formula  symmetry  case  method  electron band mass [m_0]  lab value
WZ InP  -  shear strain of +2.25% between the [0001] and [1-100] directions  r²SCAN+D3(BJ)  0.08  InP (P63mc): electron mass = 0.078 m_e (nanostructure, along c, magneto-photoluminescence up to 29 T)
monoclinic PbF4  C2/c, #15  -  LDA  0.42  -